compound, space group, system, method, calculated band gap [eV], measured
KLaSe2, "R-3m, #166", in the unit cell of KSmSe2, TASK, 3.37, -
ZrTiW2N2, "Amm2, #38", -, HSE06, 0.00, -
Ba2ZnTe2F2, P-4m2, +1.12% shear strain between [001] and [100], AM05, 1.50, -
TiSi6C7, "R3m, #160", -, HSE06, 1.57, -
Mg2Zn3Se3S2, "Cm, #8", -, LDA, 1.75, -
Cd4Zn2Se5Te, "Cm, #8", -, RS-DDH, 1.66, -
Ba2Mg2SeS3, "Pmm2, #25", +2% [001] uniaxial strain, HSE06, 3.01, -
Ti2PtSSe5, P3m1, at 4 GPa, HSE06, 0.00, -
Cd2Zn4SeS5, "P1, #1", +3% [001] uniaxial strain, AM05, 1.40, -
MgHg4STe4, "Imm2, #44", -3% [001] uniaxial strain, MS2, 0.00, -
SiPt, "Pm-3m, #221", -, HSE06, 0.00, "SiPt (phase not stated): band gap 0 eV (metallic, no gap)"
MnRu, P4/mmm, -, GGA-PBEsol, 0.00, -
GdFe2, F-43m, -, HSE06, 0.00, -
GaAl2N3, P4/nmm, +2.4% biaxial strain in the (110) plane, DD-RSH-CAM, 3.79, "GaAl2N3 (alloy, P63mc): band gap 4.87 eV (film, optical transmittance and reflectance)"
MnP-type tungsten phosphide, -, "+2% strain along the [100] axis, no transverse cell relaxation", HSE06, 0.00, "unstrained WP (B31, Pnma): band gap 0 eV (a metal, no gap)"
CdZn3S4, "Amm2, #38", -, evGW@r²SCAN, 3.55, "Cd0.25Zn0.75S (alloy, P63mc): band gap 3.2 eV (film, optical absorption)"
delafossite AgAlO2, R-3m, "+1.5% biaxial strain in the (10-10) plane, other dimensions held", AM05, 1.33, "unstrained AgAlO2 (R-3m): optical gap 3.6 eV (powder, diffuse reflectance)"
PbCd3S4, "Cm, #8", -, r²SCANh, 2.06, -
BaSr2CaTe4, "P2/m, #10", -, WC, 1.51, -
Ta2NbWRu2, Cmmm, +3% uniaxial strain along [001], r²SCAN+SOC, 0.00, -
Au2AgGa, "P4/mmm, #123", in the unit cell of Pd2AgGa, r²SCAN+rVV10, 0.00, -
bismuth tantalate, "I4_1/a, #88", -, HSE06, 4.63, "BiTaO4 (P-1): band gap 3.06 eV (powder, UV-vis diffuse reflectance)"
silver antimony telluride, "Pnma, #62", -, HSE06, 1.18, "AgSbTe2 (rocksalt, Fm-3m): band gap 0.01 eV"
BaLaPd2As2, "P-3m1, #164", -, HSE06, 0.00, -
AlBN2, "Pm, #6", +1% [100] uniaxial strain, RS-DDH, 3.32, -
CuRh2Zn, "I-4m2, #119", -, HISS, 0.00, -
tungsten triselenide, "Pm-3m, #221", (001) in-plane biaxial strain of +0.8%, HSE06, 0.00, -
Zr2PtS6, "P-3m1, #164", +2% [1-100] uniaxial strain, HSE06+D3, 1.30, -
CsZnInBr2Cl4, C2, -, r²SCAN, 3.89, -
gallium germanium telluride, "C2/m, #12", -, PBE0-1/3, 1.74, -
Cs2Ca2PAs, "P4mm, #99", -, SOGGA11-X, 3.61, -
MgZn3Se4, "P-4m2, #115", in the unit cell of MgZn3S4, GW (G0W0 from HSE06), 3.92, -